H2FeO2, free-standing 2D crystal, biaxially strained in plane by +1%; r2SCAN+rVV10; maximum spin magnetic moment on a single atom 3.679 μ_B
silver cobalt oxide Ag3CoO3 [P42/mnm]; PBE+U; maximum spin magnetic moment on a single atom 1.890 μ_B
silver chromium hafnium sulfide AgCrHfS4 [P2/m]; HSE03; maximum spin magnetic moment on a single atom 3.049 μ_B
europium iridium indium silicide EuIr4In2Si4 [I-42m]; PBE+U; maximum spin magnetic moment on a single atom 6.700 μ_B
titanium bismuth scandium oxide TiBiSc2O6 [R3], at the lattice parameters of TiBiFe2O6; DFT (PBE); maximum spin magnetic moment on a single atom 0.160 μ_B
sodium nickel oxide NaNiO2 [P-1], at the lattice parameters of NaMnO2; DFT (PBEsol); maximum spin magnetic moment on a single atom 0.612 μ_B [experiment: unstrained NaNiO2 (monoclinic Jahn-Teller distorted layered structure, C2/m): ordered moment = 1 μB (powder, for Ni, neutron diffraction)]
MnPS3 [C2/m]; DFT (LDA); maximum spin magnetic moment on a single atom 3.993 μ_B [experiment: ordered moment = 4.43 μB (monoclinic layered, antiferromagnetic, for Mn, neutron powder diffraction)]
NaAg2CrF6 [P21/c]; DFT (r2SCAN); maximum spin magnetic moment on a single atom 2.870 μ_B
MnGeO4 [Cmmm]; DFT (PBEsol) (remark: not the ground state); maximum spin magnetic moment on a single atom 2.699 μ_B
MgCuO2 [Amm2]; DFT (r2SCAN); maximum spin magnetic moment on a single atom 0.496 μ_B
Au2MnSiO4 [Pc]; DFT (r2SCAN); maximum spin magnetic moment on a single atom 4.520 μ_B
LiFeP2O7 [P21], -3% uniaxial strain along [001], other dimensions held; DFT (PBE) (remark: not the ground state); maximum spin magnetic moment on a single atom 4.082 μ_B; energy difference ΔE with respect to the unstrained lattice 5.353 meV atom⁻¹; uniaxial tensile stress (negative in compression) -4.154 GPa [experiment: unstrained LiFeP2O7 (P21): ordered moment = 4.6 μB (for Fe, at 1.5 K)]
Ta2TiCrO8 [Imm2]; DFT (PBE); maximum spin magnetic moment on a single atom 2.914 μ_B
cadmium cobalt oxide CdCo3O4 [Pm]; hybrid DFT (HSE06) (remark: not the ground state); maximum spin magnetic moment on a single atom 2.479 μ_B
strontium manganese oxide Sr2Mn2O5 [Pbam]; PBE+U (remark: not the ground state); maximum spin magnetic moment on a single atom 3.809 μ_B [experiment: ordered moment = 3.44 μB (for Mn, at 20 K, by neutron diffraction, on a powder)]
σ-Ni2P2O7 [P21/c], under biaxial strain of -1% in the (001) plane; PBE+U (remark: not the ground state); maximum spin magnetic moment on a single atom 1.748 μ_B
scandium bismuth titanium oxide ScBiTi2O6 [R3]; hybrid DFT (HSE06); maximum spin magnetic moment on a single atom 0.735 μ_B
cesium sodium iron fluoride Cs2NaFeF6 [Fm-3m], under biaxial strain of -4.5% in the (001) plane; DFT (PBE); maximum spin magnetic moment on a single atom 4.541 μ_B
PbCaFeTaO6 [F-43m], at 12 GPa; DFT (PBE) (remark: doubtful); maximum spin magnetic moment on a single atom 0.830 μ_B
copper indium fluoride CuInF4 [Cmmm]; MS2; maximum spin magnetic moment on a single atom 0.211 μ_B
nickel zirconium titanium oxide Ni2ZrTiO6 [R3]; DFT (r2SCAN); maximum spin magnetic moment on a single atom 1.663 μ_B
Ag2NiV2F14 [C2/m]; PBE+U; maximum spin magnetic moment on a single atom 1.850 μ_B
sodium copper oxide Na2CuO2 [Immm]; TPSS; maximum spin magnetic moment on a single atom 0.535 μ_B
perovskite YCrO3, under biaxial strain of -1% in the (001) plane; WC (remark: not the ground state); maximum spin magnetic moment on a single atom 2.667 μ_B [experiment: unstrained YCrO3 (Pnma): ordered moment = 2.96 μB (for Cr, 4.2 K)]
Ba2Zr2Ni3O8 [I4/mmm]; DFT (PBEsol) (remark: doubtful); maximum spin magnetic moment on a single atom 0.178 μ_B
MnAl intermetallic [Pm-3m], at the lattice parameters of MnPt; WC; maximum spin magnetic moment on a single atom 2.677 μ_B [experiment: unstrained MnAl (τ, P4/mmm): ordered moment = 1.94 μB (for Mn)]
vanadium manganese aluminum boride V2Mn2AlB3 [P63/mmc]; DFT (PBE); maximum spin magnetic moment on a single atom 1.740 μ_B
SrFeO2 [P4/mmm], spins alternating (110) planes; DFT (LDA); maximum spin magnetic moment on a single atom 1.605 μ_B [experiment: SrFeO2 (P4/mmm): ordered moment = 3.6 μB (for Fe, 10 K, neutron powder diffraction)]
FeB2N3 [R32], FM spin arrangement; DFT (r2SCAN); maximum spin magnetic moment on a single atom 0.670 μ_B
cadmium manganese oxide CdMnO2 [Pmmm]; DFT (r2SCAN); maximum spin magnetic moment on a single atom 4.522 μ_B
Eu2Co4Si3Ge [P4mm]; PBE+U; maximum spin magnetic moment on a single atom 6.690 μ_B
strontium chromium vanadium oxide Sr2CrV2O9 [Cc]; DFT (r2SCAN); maximum spin magnetic moment on a single atom 1.050 μ_B